Computed values

face-centered cubic Au by AM05 => mean atomic volume 16.9 Å^3/atom; vs expt.: volume 16.88 Å³/atom (293 K, diffraction)
orthorhombic ScGaO₃ [Pnma] by PBE => mean atomic volume 10.4 Å^3/atom
orthorhombic MoCo₃Si₈ [Cmmm] by SevenNet-0 (machine-learned potential) (remark: doubtful: it relaxed to a cell whose proportions differ from the given one's by over 8%) => mean atomic volume 13.6 Å^3/atom
trigonal Lu₂Ge₂O₅ [P3̄m1] by PBE (remark: doubtful) => mean atomic volume 15.2 Å^3/atom
tetragonal Ti₂CdN₂ [P4mm], under 10 GPa pressure by PBEsol => mean atomic volume 14.5 Å^3/atom
Si4GeSn3 [Cm] by PBEsol => mean atomic volume 25.3 Å^3/atom
NbTaS2Se2 [P3m1], -3% biaxial strain in the (0001) plane by PBE+D3(BJ) => mean atomic volume 19.0 Å^3/atom
Ta3VO10 [Pm], -1.5% biaxial strain in the (100) plane by PET-MAD-S 1.6 (machine-learned potential) => mean atomic volume 13.1 Å^3/atom
orthorhombic HI [Cmc2₁] by PET-MAD-S 1.6+D3(BJ) (machine-learned potential) => mean atomic volume 27.6 Å^3/atom; vs expt.: HI (C2/c): volume 28.91 Å³/atom (diffraction)
trigonal InGa₃SeS₃ [P3m1], -3% [0001] uniaxial strain by optB88-vdW => mean atomic volume 24.1 Å^3/atom
orthorhombic HfTa₄C₅ [Immm], +1% [001] uniaxial strain by PBE => mean atomic volume 11.5 Å^3/atom
Mo2S3Se [P21/m] by PBE+D3(BJ) => mean atomic volume 17.9 Å^3/atom